trigonal SrCd₂P₂ (space group #164) / HSE06 hybrid DFT / theoretical least direct gap 1.49 eV [lab value: band gap 1.29 eV (a direct gap, at 298 K, by photoluminescence, on a powder)]
orthorhombic CsNO₂ (space group #38) / r2SCANh / theoretical least direct gap 4.08 eV / density 3.64 g/cm³ / energy above competing phases 9 meV/atom [lab value: CsNO2 (cubic, Pm-3m): density 3.5 g/cm³]